Computed values

Task: estimate the DFT (r2SCAN) result for tetragonal CoGe<sub>2</sub>Ni<sub>2</sub>Pt in P4mm (remark: doubtful: a missing or small moment may come from starting with too little spin, or none).
Answer: density of states within about 0.2 eV of the Fermi energy 0.685 states/eV per atom

Q: What does DFT (LDA) give for Rh2CoPtAl4 in R-3m?
A: The density of states within about 0.2 eV of the Fermi energy is 0.615 states/eV per atom, the spin polarisation of the electronic states near the Fermi level is 8.66 % and the largest local spin magnetic moment μ<sub>spin</sub> is 0.422 μB.

Q: What does DFT-PBEsol give for tetragonal PPdRh in P4/nmm?
A: The density of states within about 0.2 eV of the Fermi energy is 0.160 states/eV per atom, the polycrystalline shear modulus in the Voigt-Reuss-Hill approximation is 63.84 GPa, the aggregate Young's modulus Y (VRH) is 173.1 GPa, the elastic tensor component C<sub>11</sub> is 270.0 GPa, the elastic tensor component C<sub>12</sub> is 161.1 GPa and the elastic tensor component C<sub>13</sub> is 140.9 GPa.

Task: estimate the optB88-vdW result for tetragonal CoCuIn in I4mm (at 8 GPa).
Answer: density of states within about 0.2 eV of the Fermi energy 0.631 states/eV per atom and mean Fermi velocity ⟨v<sub>F</sub>⟩ 3.178 10⁵ m/s

Q: What does r2SCAN+D3(BJ)-ATM give for rock-salt HgSe in Fm-3m?
A: The density of states within about 0.2 eV of the Fermi energy is 0.491 states/eV per atom and the mean Fermi velocity ⟨v<sub>F</sub>⟩ is 6.277 10⁵ m/s.

Q: What does DFT (r2SCAN) give for rhombohedral Co<sub>2</sub>Fe<sub>3</sub>Ni<sub>2</sub> in R3m (in the unit cell of Co<sub>2</sub>Pd<sub>3</sub>Ni<sub>2</sub>)?
A: The density of states within about 0.2 eV of the Fermi energy is 1.063 states/eV per atom, the spin polarisation of the electronic states near the Fermi level is -73.70 % and the largest local spin magnetic moment μ<sub>spin</sub> is 3.080 μB.

Task: estimate the DFT (r2SCAN) result for tetragonal Nb<sub>8</sub>V in I4/mmm (-1.6% uniaxial strain parallel to [001]).
Answer: density of states within about 0.2 eV of the Fermi energy 1.413 states/eV per atom, energy relative to the unstrained structure 2.136 meV/atom and uniaxial stress (+ tensile, − compressive) -2.343 GPa

Q: What does DFT (r2SCAN) give for tetragonal BaCuFeLuO<sub>5</sub> in P4mm (+1.5% uniaxial strain parallel to [110]) (remark: not the ground state)?
A: The density of states within about 0.2 eV of the Fermi energy is 0.113 states/eV per atom, the spin polarisation of the electronic states near the Fermi level is 32.13 %, the largest local spin magnetic moment μ<sub>spin</sub> is 3.985 μB, the energy relative to the unstrained structure is 2.363 meV/atom and the uniaxial stress (+ tensile, − compressive) is 4.266 GPa.

Q: What does DFT-PBEsol give for Ni3Sb2 in Ibam (+2% biaxial strain in the (001) plane)?
A: The density of states within about 0.2 eV of the Fermi energy is 0.461 states/eV per atom, the energy relative to the unstrained structure is 7.471 meV/atom and the direction-averaged in-plane stress σ<sub>ip</sub> (positive for tension) is 3.704 GPa.

Task: estimate the SOGGA result for Heusler Co<sub>2</sub>FeGe (remark: doubtful: the average over energy may be far from the value at the Fermi level itself, and can even change the other way).
Answer: density of states within about 0.2 eV of the Fermi energy 1.200 states/eV per atom

Task: estimate the vdW-DF2 result for Sr2MgGeN in P21/m (remark: doubtful).
Answer: density of states within about 0.2 eV of the Fermi energy 0.623 states/eV per atom

Task: estimate the AM05 result for tetragonal Al<sub>5</sub>CuRu<sub>4</sub> in P4/mmm (+1.5% uniaxial strain parallel to [100]).
Answer: density of states within about 0.2 eV of the Fermi energy 0.609 states/eV per atom

Task: estimate the DFT-PBEsol result for hexagonal CIn<sub>2</sub>Pb in P6<sub>3</sub>/mmc (in the unit cell of In<sub>2</sub>SnC).
Answer: density of states within about 0.2 eV of the Fermi energy 0.267 states/eV per atom

Task: estimate the HSE12s result for cubic In<sub>3</sub>Pu in Pm-3m (remark: not the ground state; doubtful).
Answer: density of states within about 0.2 eV of the Fermi energy 1.542 states/eV per atom, spin polarisation of the electronic states near the Fermi level 66.99 % and largest local spin magnetic moment μ<sub>spin</sub> 5.108 μB

Q: What does mTASK give for rhombohedral Te<sub>2</sub>Zr in R-3m?
A: The density of states within about 0.2 eV of the Fermi energy is 0.106 states/eV per atom.

Task: estimate the DFT (r2SCAN) result for tetragonal Sb<sub>2</sub>U in P4/nmm (remark: not the ground state).
Answer: density of states within about 0.2 eV of the Fermi energy 0.654 states/eV per atom, spin polarisation of the electronic states near the Fermi level 44.86 % and largest local spin magnetic moment μ<sub>spin</sub> 2.079 μB
When Sb2U (P4/nmm) is measured, the ordered moment is 1.9 μB (single crystal, for U, elastic neutron scattering).

Task: estimate the SCAN result for TaRu in P4/mmm.
Answer: density of states within about 0.2 eV of the Fermi energy 0.893 states/eV per atom and mean Fermi velocity ⟨v<sub>F</sub>⟩ 5.325 10⁵ m/s

Q: What does DFT (r2SCAN) give for trigonal Pt<sub>2</sub>RuSi<sub>5</sub>Ti in P3m1 ([0001] axis strained by +1.5%, remaining dimensions unchanged)?
A: The density of states within about 0.2 eV of the Fermi energy is 0.335 states/eV per atom, the energy relative to the unstrained structure is 2.868 meV/atom and the uniaxial stress (+ tensile, − compressive) is 3.975 GPa.

Q: What does DFT (r2SCAN) give for cubic Cd<sub>3</sub>V in Pm-3m?
A: The density of states within about 0.2 eV of the Fermi energy is 0.636 states/eV per atom, the mean Fermi velocity ⟨v<sub>F</sub>⟩ is 4.981 10⁵ m/s, the spin polarisation of the electronic states near the Fermi level is 23.19 %, the polycrystalline shear modulus in the Voigt-Reuss-Hill approximation is 25.56 GPa, the aggregate Young's modulus Y (VRH) is 68.61 GPa and the elastic tensor component C<sub>11</sub> is 89.40 GPa.

Q: What does DFT-PBEsol give for cubic Co<sub>2</sub>GeMn in Fm-3m (biaxially strained by -1.5% in the (001) plane)?
A: The density of states within about 0.2 eV of the Fermi energy is 0.319 states/eV per atom, the mean Fermi velocity ⟨v<sub>F</sub>⟩ is 5.023 10⁵ m/s, the spin polarisation of the electronic states near the Fermi level is 93.32 %, the largest local spin magnetic moment μ<sub>spin</sub> is 2.980 μB, the magnetocrystalline anisotropy K per atom (K > 0 for an easy axis) is 0.014 meV/atom and the MCA energy density (+ easy axis, − easy plane) is 0.203 MJ/m³.
As measured, unstrained Co2GeMn (L21, Fm-3m) has an ordered moment of 3.6 μB (for Mn).

Task: estimate the TM result for cubic LaPo in Fm-3m.
Answer: density of states within about 0.2 eV of the Fermi energy 0.727 states/eV per atom and mean Fermi velocity ⟨v<sub>F</sub>⟩ 6.389 10⁵ m/s

Task: estimate the HSE12s result for Hf2NiSi2 in C2/m (-2.4% biaxial strain in the (001) plane).
Answer: density of states within about 0.2 eV of the Fermi energy 0.390 states/eV per atom, energy relative to the unstrained structure 19.33 meV/atom and direction-averaged in-plane stress σ<sub>ip</sub> (positive for tension) -8.769 GPa

Q: What does hybrid DFT (HSE06) give for cubic DyHgPb in F-43m (remark: doubtful: the cells may be in different spin or electronic states, so their differences needn't come from the stated change)?
A: The density of states within about 0.2 eV of the Fermi energy is 2.149 states/eV per atom, the spin polarisation of the electronic states near the Fermi level is -91.48 % and the largest local spin magnetic moment μ<sub>spin</sub> is 4.204 μB.

Task: estimate the DFT (r2SCAN) result for orthorhombic CoIrRu in Pmm2.
Answer: density of states within about 0.2 eV of the Fermi energy 1.041 states/eV per atom, spin polarisation of the electronic states near the Fermi level -28.35 % and largest local spin magnetic moment μ<sub>spin</sub> 1.941 μB